{"compound": "Sr3SnAs4", "space_group": "Pnma", "system": "C on As's site, site 8d at 0.13 0.53 0.96", "method": "HSE", "remark": "further charges may be stable", "(1+/0) CTL above the VBM [eV]": 0.29, "(1+/0) CTL below the CBM [eV]": 0.86, "(0/1−) CTL above the VBM [eV]": 0.39, "(0/1−) CTL below the CBM [eV]": 0.75}
{"compound": "hexagonal Ca₃IrGa₃Ge₂", "space_group": "P-62m", "method": "r²SCAN", "unsigned quadrupole coupling constant (QCC) of Ir [MHz]": 224, "highest ν_NQR(Ir) [MHz]": 112}
{"compound": "1T-TiTe₂", "space_group": "P-3m1", "lab value": "band gap 0 eV (metallic, no gap)", "method": "r2SCAN0", "theoretical E_gap [eV]": 0.00}
{"compound": "tetragonal Ti₄CrAu₃", "space_group": "P4/mmm", "method": "r2SCAN+SOC", "Cr orbital moment for magnetization along the c axis [μ_B]": -0.008, "Cr orbital moment for magnetization along the a axis [μ_B]": -0.006}
{"compound": "orthorhombic Sm₃Ru", "space_group": "Pnma", "method": "r²SCAN", "formation energy per atom [eV atom⁻¹]": -0.25}
{"compound": "BiVO4", "space_group": "Pbcn", "system": "Si on V's site, in the growth that favours it most", "method": "r2SCAN with HSE06 band edges", "defect formation energy of the +2 charge state for E_F at the valence band edge [eV]": 0.77, "defect formation energy of the -1 charge state for E_F at the valence band edge [eV]": 2.55}
{"compound": "rhombohedral Y₃Fe₂Ni₇", "space_group": "R-3m", "method": "r2SCAN+SOC", "Fe orbital moment for magnetization along the a axis [μ_B]": 0.054}
{"compound": "tetragonal Li₈N₂Se", "space_group": "I4₁md", "system": "O atom occupying a N lattice site, at the allowed chemical potentials that minimize its formation energy", "method": "r2SCAN with HSE06 band edges", "remark": "further charges may be stable", "formation energy (E_F = E_g/2) [eV]": 0.45}